| crystal | space group | case | functional | remark | result | experimental value |
|---|---|---|---|---|---|---|
| ordered Ba0.5Sr0.5TiO3 | Amm2 | -1.5% uniaxial strain along [001] | rigid-ion Morse (force field) | doubtful | V/N 12.4 Å^3/atom | - |
| rock-salt SnP | Fm-3m | - | PBEsol | - | V/N 21.0 Å^3/atom | - |
| Zr2MoN3 | P-3m1 | -1.6% uniaxial strain along [0001] | PET-OMat-S (machine-learned potential) | - | total energy per atom referenced to zero strain 2.462 meV per atom; stress along the uniaxial loading direction (positive for tension) -4.587 GPa | - |
| FeZn3Cr8O16 | Pmm2 | - | PBE+U | - | V/N 10.9 Å^3/atom | - |
| GaAl2P3 | Cc | +3.6% biaxial strain in the (010) plane, other dimensions held | PET-MAD-S 1.6+D3(BJ) (machine-learned potential) | - | total energy per atom referenced to zero strain 30.92 meV per atom; avg. in-plane stress (+ = tension) 6.295 GPa | - |
| ordered Zr0.5Ti0.5O2 | Cmmm | +3% shear strain between [100] and [010] | PBEsol | - | ⟨d_NN⟩ 1.987 angstrom; shortest center-to-vertex distance in the Ti coordination polyhedron 1.957 angstrom; first-shell Ti bond distance (max.) 1.993 angstrom | - |
| Ti2SiTe6 | C2/m | -1% biaxial strain in the (001) plane | PBE+D3(BJ) | - | unit cell dimension a 19.94 angstrom; cell parameter along the b axis 3.592 angstrom; lattice constant c 6.359 angstrom; mass density 6.489 g/cc; ⟨d_NN⟩ 2.713 angstrom; shortest center-to-vertex distance in the Ti coordination polyhedron 2.724 angstrom | - |
| rock-salt lead monotelluride | Fm-3m | -0.5% biaxial strain in the (001) plane | PBE | - | computed band-gap energy 0.78 eV | unstrained PbTe (rock salt, Fm-3m): band gap = 0.19 eV (4 K, earlier experiment) |
| InAlO2 | I4mm | at 8 GPa | r2SCAN+D3(BJ) | - | V/N 14.0 Å^3/atom | - |
| CoPdSi | P-62m | spins ferromagnetic | r²SCAN | - | magnetic moment 0.38 Bohr magnetons per atom | - |
| HfSnS2Se2 | P3m1 | at 4 GPa | PBE0@PBE | - | computed lowest direct bandgap 2.723 eV | - |
| In2Ga3AlN6 | P3m1 | - | PBE+D3(BJ) | - | computed lowest direct bandgap 0.555 eV | - |